Calculated properties

At the PET-MAD-S 1.6 (machine-learned potential) level, Hf2NbCN [R3m] shows a lowest optical phonon at the zone centre (negative if imaginary) of 90.79 cm⁻¹. At the GGA-PBEsol level, the potassium carbide KC [Immm] shows a volume of 25 Å³/atom. In experiments on KC (C2/m), the volume is 32.07 Å³/atom (diffraction). According to rVV10, HfZrS2Se2 [Cm] (uniaxial strain ε = +1% along [010]) has a lowest optical phonon at the zone centre (negative if imaginary) of 56.71 cm⁻¹. At the OFR2 level, Sr2PtPd [Fm-3m] shows a calculated band gap of 0.0 eV.